When Sr2Bi2S5 (P-3m1) (temperature: 300) is calculated with HSE06+D3, the lattice thermal conductivity along c at 300 K by the Boltzmann equation in HSE06 is 1.27 W/(m K).
When Ba4ZrO6 (R-3c) (temperature: 300) is calculated with HSE, the lattice thermal conductivity along c at 300 K by the Boltzmann equation in HSE06 is 2.38 W/(m K).
When lithium iodate (P63) (temperature: 300) is calculated with HSE, the lattice thermal conductivity along c at 300 K by the Boltzmann equation in HSE06 is 1.81 W/(m K). In the lab, it shows a thermal conductivity of 0.65 W/(m K) (along c, 300 K).
We ran HSE on RbInO2 (R-3m) (temperature: 300) and found that its lattice thermal conductivity along c at 300 K by the Boltzmann equation in HSE06 is 5.35 W/(m K).
When CsTlO2 (P63/mmc) (temperature: 300) is calculated with HSE, the lattice thermal conductivity along c at 300 K by the Boltzmann equation in HSE06 is 1.78 W/(m K).
When ZnBe3Te4 (I-42m) (temperature: 300) is calculated with HSE, the lattice thermal conductivity along c at 300 K by the Boltzmann equation in HSE06 is 21.43 W/(m K).
When CuCd2GaS4 (I-4) (temperature: 300) is calculated with HSE, the lattice thermal conductivity along c at 300 K by the Boltzmann equation in HSE06 is 6.07 W/(m K).
When chalcopyrite copper aluminum disulfide (temperature: 300) is calculated with HSE, the lattice thermal conductivity along c at 300 K by the Boltzmann equation in HSE06 is 6.14 W/(m K).
We ran HSE on Cu2BeGeS4 (I-4) (temperature: 300) and found that its lattice thermal conductivity along c at 300 K by the Boltzmann equation in HSE06 is 7.35 W/(m K).
We ran HSE on sulvanite-type copper tantalum selenide (temperature: 300) and found that its lattice thermal conductivity along c at 300 K by the Boltzmann equation in HSE06 is 5.28 W/(m K).
When double perovskite Ba2ScSbO6 (temperature: 300) is calculated with HSE, the lattice thermal conductivity along c at 300 K by the Boltzmann equation in HSE06 is 8.32 W/(m K).
When Ca2BeN2 (C2/m) (temperature: 300) is calculated with HSE, the lattice thermal conductivity along c at 300 K by the Boltzmann equation in HSE06 is 5.61 W/(m K).
We ran HSE on MgBe2Se3 (Cmc21) (temperature: 300) and found that its lattice thermal conductivity along c at 300 K by the Boltzmann equation in HSE06 is 20.76 W/(m K) and its rise in the lattice thermal conductivity in HSE06 at 300 K with one isotope of each element is 12.4 %.
When AgCu2SbS4 (I-42m) (temperature: 300) is calculated with HSE, the lattice thermal conductivity along c at 300 K by the Boltzmann equation in HSE06 is 1.71 W/(m K).
When beta-dicalcium silicate (temperature: 300) is calculated with HSE, the lattice thermal conductivity along c at 300 K by the Boltzmann equation in HSE06 is 2.23 W/(m K).
We ran HSE06+D3 on aluminum monoselenide (R3m) (temperature: 300) and found that its lattice thermal conductivity along c at 300 K by the Boltzmann equation in HSE06 is 2.57 W/(m K).
When BaCa2Y6O12 (P-6) (temperature: 300) is calculated with HSE, the lattice thermal conductivity along c at 300 K by the Boltzmann equation in HSE06 is 5.01 W/(m K).
When CuGa2AsSe2 (I-4m2) (temperature: 300) is calculated with HSE, the lattice thermal conductivity along c at 300 K by the Boltzmann equation in HSE06 is 6.28 W/(m K).
We ran HSE on CaAl2SiN4 (I-42m) (temperature: 300) and found that its lattice thermal conductivity along c at 300 K by the Boltzmann equation in HSE06 is 31.34 W/(m K).
When calcium orthostannate (Pbam) (temperature: 300) is calculated with HSE, the lattice thermal conductivity along c at 300 K by the Boltzmann equation in HSE06 is 15.88 W/(m K).
We ran HSE on Ta3O7F (Cmm2) (temperature: 300) and found that its lattice thermal conductivity along c at 300 K by the Boltzmann equation in HSE06 is 16.63 W/(m K).
When RuAs4 (C2/m) (temperature: 300) is calculated with HSE, the lattice thermal conductivity along c at 300 K by the Boltzmann equation in HSE06 is 23.64 W/(m K).
We ran HSE on Ag2CdGeTe4 (I-4) (temperature: 300) and found that its lattice thermal conductivity along c at 300 K by the Boltzmann equation in HSE06 is 1.30 W/(m K).
When calcite-type ScBO3 (R-3c) (temperature: 300) is calculated with HSE, the lattice thermal conductivity along c at 300 K by the Boltzmann equation in HSE06 is 17.74 W/(m K). Experiment gives it a thermal conductivity of 23 W/(m K) (along c, 300 K, absolute steady-state longitudinal heat flow).